crystal; symmetry; case; theory; atomic volume [Å³/atom]; experiment
Pd6MoSi6; P6/mmm; -; PET-OMat-S (machine-learned potential); 15; -
cadmium metastannate (CdSnO₃); R32; -3% biaxial strain parallel to (112̄0); PBE; 13; -
HfGe2NbO8; C222; +2.4% uniaxial strain along [010]; PBE; 13; -
Mg₂Ge₂N₃Cl₃; R3; -; PBEsol; 15; -
PtSeTe; P3m1; -1.2% biaxial strain parallel to (101̄0); rev-vdW-DF2; 22; -
Au₂Na₂TeSe; P4mm; at p = 1 GPa; PET-MAD-S 1.6 (machine-learned potential); 23; -
ZnMg₃Se₄; Pm3̄m; -; PBEsol; 20; -
SnGeTe2; R3m; +2% biaxial strain in the (0001) plane; PET-MAD-S 1.6 (machine-learned potential); 31; -
cubic niobium(III) nitride; -; -; vdW-DF-C09; 11; volume = 10.52 Å³/atom (diffraction)
WNi; P4/mmm; -; LDA; 13; -
SiGe; P3m1; at 4 GPa; PBEsol; 20; -
Zn₂SSe; P3m1; -0.5% biaxial strain parallel to (0001); Stillinger-Weber (force field); 21; -
GeSi₅C₆; P3m1; +3% [112̄0] uniaxial strain; PBEsol; 11; -
TaTiSi₄; Amm2; -; PET-OMat-S (machine-learned potential); 15; -
VNbN₂; Pmm2; -0.5% [100] uniaxial strain; MACE-MPA-0 (machine-learned potential); 10; -
TiWAl6; C2/m; +1.5% uniaxial strain along [010]; r2SCAN; 15; -
GaIn₄PAs₄; R3m; +1.2% [0001] uniaxial strain; PET-OMat-S (machine-learned potential); 28; -
AlInSc₃N₅; R3m; -; PET-OMat-S (machine-learned potential); 11; -
AlIn₃P₃Sb; Amm2; -; PBE; 27; -
NbZr₂HfO₈; P4̄m2; -1.5% biaxial strain parallel to (001); PBE; 11; -
Hf₃ZrSi₄; Pmm2; at p = 9 GPa; MACE-MPA-0 (machine-learned potential); 17; -
stishovite (silicon(IV) oxide); -; -; PBE; 8; volume = 7.77 Å³/atom (diffraction)
La2PtSi6; Amm2; -; PET-OMat-S (machine-learned potential); 21; -
HfGeW2O10; Pmm2; -2% biaxial strain in the (001) plane; SevenNet-l3i5 (machine-learned potential); 13; -
L11 NiCu; R-3m; -; LDA; 10; -
TiSn4S10; P-3m1; -; PBE+D3(BJ); 22; -
AlIn₃Sc₂N₆; Cm; -3.6% biaxial strain parallel to (001); PBE; 12; -
stannite copper cobalt tin sulphide; -; -; SevenNet-0 (machine-learned potential); 20; volume = 19.63 Å³/atom (diffraction)
FeCo₃; C2/m; -2.4% biaxial strain parallel to (001); MEAM (force field); 11; -
SnWS₃Se; P3m1; +2% biaxial strain parallel to (0001); PBE+D3(BJ); 21; -
CdHgTe₂; R3̄m; -; PBEsol; 27; -
Y₂GeSiO₇; Pm; -; PBE; 14; -